DFT results

## F6 Rh1 Sr1 [R-3]
r2SCAN results
remark: doubtful: two programs disagree under PBEsol
D_calc: 4.083 g/cm^3
unit cell dimension a: 5.325 Å
c: 15.13 Å

## As1 Ga1 P1 Tl1 [R3m]
r2SCAN results
density of states within about 0.2 eV of the Fermi energy: 0.025 states/eV per atom

## Ca1 Cl4 Sr1 [P4/mmm], 1 + 1 superlattice
PBEsol results
ε(0): 9

## Hf2 S2 Se4 Sn1 [P3m1], +1.5% biaxial strain in the (0001) plane
optB86b-vdW results
atomic volume: 25 A^3/atom

## Co2 Eu1 Ge2 [I4/mmm]
HSEsol results
density of states within about 0.2 eV of the Fermi energy: 0.266 states/eV per atom
spin polarisation near the Fermi level: 20.51 %
largest single-site spin moment (m_max): 6.912 Bohr magnetons

## BeGaAlTe4 [I-4]
r2SCAN results
lowest optical-branch frequency at the BZ center (negative for an imaginary mode): 72.82 cm^-1

## Ca2NI [P63/mmc], at 0.5 GPa
HISS+SOC results
calculated band-gap energy: 3.7 eV

## Br4 F4 Pb3 Sn1 [Cm]
GW (G0W0@r2SCAN) results
calculated lowest direct bandgap: 3.736 eV

## In2 K1 Li1 Se4 [I-4]
DD-r2SCANH results
calculated lowest direct bandgap: 2.955 eV

## LiCa2AsO [P4/mmm]
PBEsol results
lowest optical-branch frequency at the BZ center (negative for an imaginary mode): 108.0 cm^-1

## Cd3 S2 Te2 Zn1 [R3m]
PBEsol results
G_VRH: 17.31 GPa
VRH Young's modulus: 46.70 GPa
elastic modulus C11: 79.50 GPa
elastic modulus C12: 38.99 GPa
elastic modulus C13: 34.82 GPa
elastic modulus C33: 88.20 GPa

## Br1 I2 In1 Pb1 [Cm]
PBEsol results
electron band mass: 0.45 m₀

## pyrite-type GeN2 [Pa-3], +0.5% biaxial strain in the (001) plane
r2SCAN results
E_strained − E_unstrained: 0.816 meV atom⁻¹
average in-plane normal stress (+ tensile, − compressive): 3.026 GPa

## C1 N1 Nb1 Zr1 [R3m]
r2SCAN results
lowest optical-branch frequency at the BZ center (negative for an imaginary mode): 149.1 cm^-1

## Au1 C1 Nb2 [R-3m]
PBEsol results
density of states within about 0.2 eV of the Fermi energy: 0.493 states/eV per atom
mean magnitude of the group velocity on the Fermi surface: 4.821 10⁵ m/s

## Ni3 Si2 Zr1 [P6/mmm]
BEEF-vdW results
atomic volume: 13 A^3/atom

## Hf1 Mo1 Ta2 [P4/mmm]
PET-MAD-S 1.6 (machine-learned potential) results
G_VRH: 67.15 GPa
VRH Young's modulus: 173.8 GPa
elastic modulus C11: 239.9 GPa
elastic modulus C12: 98.14 GPa
elastic modulus C13: 103.3 GPa
elastic modulus C33: 184.8 GPa

## Rh2ZnAl [Fm-3m], -1% uniaxial strain along [001]
MACE-MPA-0 (machine-learned potential) results
lowest optical-branch frequency at the BZ center (negative for an imaginary mode): 185.3 cm^-1

## La2 Mg1 O6 Si1 [R-3]
r2SCAN+D3(BJ)-ATM results
electron band mass: 0.87 m₀

## TlAlPAs [P3m1]
MACE-MPA-0 (machine-learned potential) results
bulk elastic modulus: 62 GPa

## Co2 Cu2 Ti1 [I4/mmm]
MACE-MPA-0 (machine-learned potential) results
atomic volume: 12 A^3/atom

## Mg2 Na2 O7 Si2 [P-31m]
PET-OMAD-S (machine-learned potential) results
bulk elastic modulus: 114 GPa

## HfZrAu8 [P4/m]
PET-OMat-S (machine-learned potential) results
G_VRH: 35.80 GPa
VRH Young's modulus: 99.22 GPa
elastic modulus C11: 174.3 GPa
elastic modulus C12: 126.5 GPa
elastic modulus C13: 131.2 GPa
elastic modulus C33: 177.4 GPa

## NaBiSSe [R3m]
mTASK results
electron band mass: 0.29 m₀

## Ba1 K1 O6 Ti2 [Pmm2]
MACE-MPA-0 (machine-learned potential) results
formation energy per atom: -2.8 eV atom⁻¹

## B20-type RhGe
HSE06 results
calculated band-gap energy: 0.0 eV
lab value: band gap = 0 eV (a metal, no gap)

## H2 S1 Sn1 [Cm], on the lattice of GeSH2
rev-vdW-DF2 results
lowest optical-branch frequency at the BZ center (negative for an imaginary mode): 92.82 cm^-1

## thortveitite-type Sc2Si2O7, -1.2% biaxial strain in the (001) plane
HSE06 results
calculated lowest direct bandgap: 6.631 eV

## ScTaP2 [P4/mmm], on the lattice of ScZrP2
LDA results
density of states within about 0.2 eV of the Fermi energy: 0.576 states/eV per atom
mean magnitude of the group velocity on the Fermi surface: 6.050 10⁵ m/s

## As1 Cl6 K2 Tl1 [R3]
rSCAN results
remark: doubtful: it includes the strain energy of another functional's geometry
formation energy per atom: -1.4 eV atom⁻¹

## B2 La1 Mo2 N2 Y1 [P4mm]
LDA results
density of states within about 0.2 eV of the Fermi energy: 0.237 states/eV per atom

## NaCl-type YAs
HSE06 results
calculated band-gap energy: 0.0 eV